Hf3O8W (Amm2, orthorhombic) by r2SCAN (remark: doubtful: it includes the strain energy of another functional's geometry) -> formation energy -3.25 eV/atom
Al2CoCu (Fm-3m, cubic), on the lattice of RhCuAl2 by PBEsol -> density of states within about 0.2 eV of the Fermi level 0.560 states/eV per atom, mean Fermi velocity 5.232 10⁵ m/s, largest spin moment on one atom 0.000 μB
CsMn2O18P6 (P-1, triclinic) by PBE+U -> lattice constant a 5.312 Å, lattice constant b 9.092 Å, lattice constant c 9.280 Å
N3Ru2Zr (Immm, orthorhombic) by PBEsol -> volume 10.2 Å³/atom
Bi3GeInSe7 (P3m1, trigonal) by LDA -> calculated smallest direct gap 0.514 eV
FeSi-type cobalt monosilicide, -4.5% biaxial strain in the (001) plane, other dimensions held by PBEsol (remark: without LO-TO splitting) -> highest zone-center phonon 527 cm-1 [experiment: unstrained CoSi (B20 cubic, P213): highest zone-centre phonon 423.4 cm⁻¹ (single crystal, 40 K, inelastic neutron scattering)]
GaAl2NP2 (P3m1) by PET-MAD-S 1.6 (machine-learned potential) -> lowest optical phonon at the zone centre (negative if imaginary) 92.85 cm⁻¹
GeH2Mg2O5 (Imm2, orthorhombic), on the lattice of Mg2H2SiO5 by PBE0@PBE -> calculated smallest direct gap 6.721 eV